Simulation summary

Compound & Space group & expt. & Functional & V/N [A^3/atom] \\
\hline
K2ZnSi & Cmcm & - & r2SCAN & 30.4 \\
NaSrP & F-43m & - & r2SCAN & 29.1 \\
MgSiN2 & R-3m & - & r2SCAN & 8.4 \\
BeWO4 & P63mc & - & HSE06 & 19.7 \\
GeTa2Te4 & P21/c & - & r2SCAN+rVV10 & 26.5 \\
Hf6Zr8N19 & C2/m & - & r2SCAN & 13.4 \\
Fe2Co2BeAs2 & I4/m & - & r2SCAN & 12.3 \\
MgRuRhIrGeSi & Pnma & - & r2SCAN & 13.7 \\
Ba4La3Ge13 & Cmcm & - & r2SCAN & 26.7 \\
NbFe6Ge6 & Immm & NbFe6Ge6 (P6/mmm): volume 13.40 Å³/atom (diffraction) & r2SCAN & 13.7 \\
Co28Ni & I-43m & - & r2SCAN & 10.9 \\
Pt9Au5GeB2 & P31m & - & LDA & 14.6 \\